First-principles data

We ran PBEsol on tetragonal PtMnLaGe2 (I-4m2, No. 119) (-2% biaxial strain in the (001) plane) and found that its magnetic moment per atom is 0.00 μ_B/atom.
When monoclinic Ge4SiC5 (Cm, No. 8) (+0.5% uniaxial strain along [010]) is calculated with PBEsol, the cell volume per atom is 11.7 A^3/atom.
When Mg2Hg2ZnS5 (R3m) is calculated with PET-OMat-S (machine-learned potential), the cell volume per atom is 24.0 A^3/atom.
When tetragonal PdNiSc2 (P4/mmm, No. 123) is calculated with LDA, the near-Fermi-level density of states (DOS, window half-width ≈ 0.4 eV) is 0.749 states/eV per atom.
We ran PBEsol on Pd2AgSn (P4/mmm) (remark: without LO-TO splitting) and found that its highest Γ-point phonon frequency is 189 cm-1.
When triclinic GaAlZn2Ag2S6 (P1, No. 1) is calculated with PBEsol, the formation enthalpy is -0.69 eV per atom.
We ran HSE06 on rhombohedral Mn6Te5S (R3, No. 146) (+1.6% uniaxial strain along [11-20], other dimensions held) and found that its mean nearest-neighbour distance is 2.782 Å, its shortest Te–neighbor distance in the first coordination shell is 2.840 Å and its maximum distance from Te to its first-shell neighbors is 3.078 Å.
When rhombohedral RhTlSe2 (R-3m, No. 166) is calculated with PBEsol+DMFT, the maximum dynamically screened moment of a d shell in the paramagnetic state is 0.068 μ_B, the largest instantaneous d-electron local moment is 1.176 μ_B and the quasiparticle mass enhancement is 1.054.
When Mn5Fe (Cm) (+1.6% biaxial strain in the (100) plane) is calculated with r2SCAN+rVV10, the near-Fermi-level density of states (DOS, window half-width ≈ 0.2 eV) is 1.210 states/eV per atom.
We ran PBEsol on monoclinic Ni5Pt4 (C2/m, No. 12) (spins alternating (010) planes) (remark: doubtful: the run may have ended in a false, metastable or unconverged electronic or spin state) and found that its near-Fermi-level density of states (DOS, window half-width ≈ 0.4 eV) is 1.840 states/eV per atom, its largest local magnetic moment (spin contribution) is 0.461 μ_B and its energy with respect to the ferromagnetically initialized state is 28.44 meV per Ni atom.
We ran PBEsol on monoclinic Co5Ge2Si3 (P2/m, No. 10) and found that its near-Fermi-level density of states (DOS, window half-width ≈ 0.2 eV) is 0.587 states/eV per atom, its DOS spin polarization near EF is -13.20 % and its largest local magnetic moment (spin contribution) is 0.467 μ_B.
When tetragonal tungsten bronze Nb5LaK2O15 (P4/mbm, No. 127) (-3.6% biaxial strain in the (001) plane) is calculated with BEEF-vdW, the conduction-band effective mass is 0.71 m_e.
We ran PBEsol on LaCo (P63/mmc) (-0.5% biaxial strain in the (0001) plane) and found that its mL (most magnetic element) is 0.028 μ_B, its elastic strain energy is 0.575 meV per atom and its mean in-plane stress σ∥ (positive = tensile) is -0.637 GPa.
When triclinic AlGaZnSe3Te (P1, No. 1) is calculated with HSE06, the calculated lowest direct band-gap energy E_dir is 2.529 eV and the directionally averaged hole effective mass (harmonic mean) is 0.328 m_e.
Experiment gives Cs2PoBr6 (Fm-3m) a volume of 36.87 Å³/atom (diffraction). We ran r2SCAN on cubic Cs2PoBr6 (Fm-3m, No. 225) and found that its cell volume per atom is 38.6 A^3/atom.
When hexagonal N (P6_3/mmc, No. 194) is calculated with LDA, the cell volume per atom is 17.6 A^3/atom.